Simulation summary

At the HSE06 level, rhombohedral GdNiO3 (space group #167) (remark: doubtful: it includes the strain energy of another functional's geometry) shows a formation energy of -2.29 eV/atom. According to r2SCAN, Ti3ReNi2 (space group P4/mmm) has a volume of 14.0 A^3/atom. At the BEEF-vdW level, tetragonal Ta3TiCN3 (space group #99) (remark: doubtful: it includes the strain energy of another functional's geometry) shows a formation energy of -0.95 eV/atom. According to HSE06, orthorhombic Ti2AgAl3 (space group #65) (-0.75% biaxial strain in the (010) plane) has a mean density of states in a window of roughly ±0.2 eV centred on EF of 0.279 states/eV per atom, a strain energy of 1.264 meV atom⁻¹ and a mean in-plane normal stress in the tension-positive convention of -1.664 GPa. At the HSE06 level, monoclinic HfTiVSi6 (space group #8) shows a volume of 14.1 A^3/atom. According to r2SCAN, CaAlAg4 (space group F-43m) has a volume of 19.8 A^3/atom. At the r2SCAN+rVV10 level, monoclinic CdGe2Br6 (space group #12) shows a calculated electronic band gap of 2.77 eV. According to SevenNet-l3i5 (machine-learned potential), hexagonal SrAu2Al3 (space group #191) has an isotropic shear modulus μ (Hill approximation) of 18.94 GPa, a polycrystalline Young's modulus (Hill) of 52.17 GPa, a c11 of 83.25 GPa, a c12 of 52.25 GPa, a c13 of 65.16 GPa and a c33 of 135.3 GPa. At the r2SCAN level, rhombohedral NiPt (space group #166) (on the lattice of RuPt) shows a mean nearest-neighbour distance of 2.603 Å and a mean bond length between the Ni site and its 12 nearest neighbours of 2.659 Å. According to WC, orthorhombic Ba2SrMgS4 (space group #65) has a conduction-band effective mass of 0.25 m_e. At the PBEsol level, orthorhombic In2AlBAs4 (space group #38) (on the lattice of In2AlBP4) (remark: without LO-TO splitting) shows a top zone-centre optical mode of 616 cm-1. At the HSE03 level, tetragonal Cu3AsS4 (space group #121) (+2% uniaxial strain along [100]) (remark: doubtful) shows a calculated electronic band gap of 0.93 eV. As measured, unstrained Cu3AsS4 (I-42m) has a band gap of 1.2 eV. According to PBEsol, rhombohedral InAl6N7 (space group #160) has a minimum optical phonon frequency ω_min at the Γ point (imaginary modes negative) of 65.93 cm-1, a mean electronic dielectric constant ε∞ of 5.112 and an isotropically averaged refractive index n(λ → ∞) of 2.261. According to r2SCAN, tetragonal MgZnSn2As4 (space group #82) (+2% biaxial strain in the (100) plane) has a strain energy of 5.060 meV atom⁻¹ and a mean in-plane normal stress in the tension-positive convention of 1.499 GPa. According to LDA, tetragonal Be2Mg2SeTe3 (space group #115) (remark: without LO-TO splitting) has a top zone-centre optical mode of 493 cm-1. At the HSE06 level, tetragonal MnSe (space group #119) shows a net spin moment of 0.00 μ_B/atom. At the SOGGA11 level, rhombohedral SrAu2Cd (space group #166) shows a formation energy of -0.47 eV/atom. At the PET-MAD-S 1.6 (machine-learned potential) level, trigonal PbGe6Si (space group #156) shows a c44 of 27.75 GPa, a Hill-averaged Poisson ratio of 0.264, a longitudinal sound speed in the polycrystalline material of 4.216 km/s, a transverse acoustic velocity vT in polycrystalline form of 2.389 km/s and a θD from the mean sound velocity of 271.4 K. At the r2SCAN level, hexagonal Ag3B (space group #182) shows a ρ of 8.964 g/cm3, a mean nearest-neighbour distance of 2.210 Å, a lattice constant a of 5.216 Å, a c lattice constant of 5.258 Å and a mean bond length between the Ag site and its 2 nearest neighbours of 2.210 Å. At the r2SCAN level, tetragonal Al2SnS (space group #122) shows a conduction-band effective mass of 0.33 m_e. At the r2SCAN level, monoclinic ordered Zr2In0.5Ga0.5 (space group #12) shows a mean bond length between the Zr site and its 12 nearest neighbours of 3.141 Å. At the PBEsol level, Sr2RuAlO6 (space group Fm-3m) (remark: not the ground state) shows a net spin moment of 0.24 μ_B/atom. According to r2SCAN, SnGe7C4 (space group C2) has a ρ of 5.924 g/cm3, a mean nearest-neighbour distance of 2.090 Å, a lattice constant a of 4.851 Å, a cell length b of 16.11 Å, a c lattice constant of 4.852 Å and a conventional unit-cell parameter β of 93.38 °. At the r2SCAN level, chalcopyrite MgSiAs2 (at 1 GPa) shows a lattice constant a of 5.894 Å, a c lattice constant of 10.61 Å, a ρ of 3.643 g/cm3, a mean nearest-neighbour distance of 2.413 Å, a shortest bond length from Si to its first coordination sphere of 2.349 Å and a first-shell Si bond distance (max.) of 2.349 Å. Experiment gives MgSiAs2 (I-42d) at ambient pressure a = 5.908, c = 10.6 Å.